DFT results

When the 1L-phosphorene/RuO$_{2}$(110) interface is calculated with r2SCAN+rVV10 (remark: the sheet didn't stay whole), the unrelaxed work of adhesion is 1.87 J/m^2, the interfacial spacing is 1.57 Å, the contact work function is 5.46 eV and the vacuum level (VL) shift due to the added sheet is -1.09 eV.
When Sb$_{2}$Te$_{3}$(0001) [R-3m] covered by Ti$_{2}$AlC(0001) [P6$_{3}$/mmc] is calculated with r2SCAN+rVV10 (remark: this method failed a lab check: work of separation), the work per unit area to separate the interface into two free surfaces is 2.12 J/m^2.
When two-layer Ta$_{2}$AgF$_{12}$ is calculated with r2SCAN+rVV10, the energy per unit area required to separate the layers is 0.264 J/m^2, the shear stiffness is 20.9 GPa/nm and the van der Waals gap (nucleus to nucleus) is 0.784 Å.
We ran r2SCAN with HSE06 band edges on the Ge(111)/GdSi$_{2}$ interface (remark: 4f levels left out) and found that its Φ$_{Bn}$ is 0.435 eV and its Φ$_{Bp}$ is 0.218 eV.
We ran r2SCAN+rVV10 on WS$_{2}$(0001) [P6$_{3}$/mmc] covered by Ge$_{2}$As$_{2}$Te$_{5}$(0001) [P-3m1] and found that its work per unit area to separate the interface into two free surfaces is 0.282 J/m^2, its closest atomic contact across the interface is 3.55 Å and its interface dipole barrier is -0.0524 eV.
We ran r2SCAN+rVV10 with HSE06 band edges on R-3m RbNdO2(10-14) on F-43m GaN(110) (remark: 4f levels left out) and found that its barrier height for holes going from RbNdO$_{2}$ to GaN is -0.455 eV and its barrier height for electrons going from GaN to RbNdO$_{2}$ is 1.33 eV.
We ran r2SCAN+rVV10 on Immm V3B4(110) on F-43m BeTe(110) (remark: this method failed a lab check: work of separation) and found that its work per unit area to separate the interface into two free surfaces is 1.24 J/m^2.
When fluorite-type NiSi$_{2}$ is calculated with r2SCAN, the V/N is 13.0 Å³ per atom. When NiSi2 (Fm-3m) is measured, the volume is 13.17 Å³/atom (diffraction).